First-principles data

Crystal; Space group; Case; Functional; V/N [A^3/atom]; measured
CdZn2O3; P3m1; -; DFT (PBEsol); 13.2; -
HfAuCu4; F-43m; -; DFT (PBEsol); 13.4; -
HfCrN; P4/nmm; -; BLYP; 12.4; -
β-elemental tin; -; -; DFT (PBEsol); 26.9; volume 27.06 Å³/atom (298 K, diffraction)
NaTlZn2P2; P-3m1; -; MS-B86bl; 22.4; -
BaB2O4 (barium metaborate); R3c; -1% strain applied along the [0001] axis; DFT (r2SCAN); 13.7; unstrained BaB2O4 (R3c): volume 13.92 Å³/atom (323 K, diffraction)
YBr3 (yttrium tribromide); Pmmn; -; SevenNet-l3i5 (machine-learned potential); 39.6; -
Pt2NiAgCo8; P2/m; -; EAM (force field); 12.1; -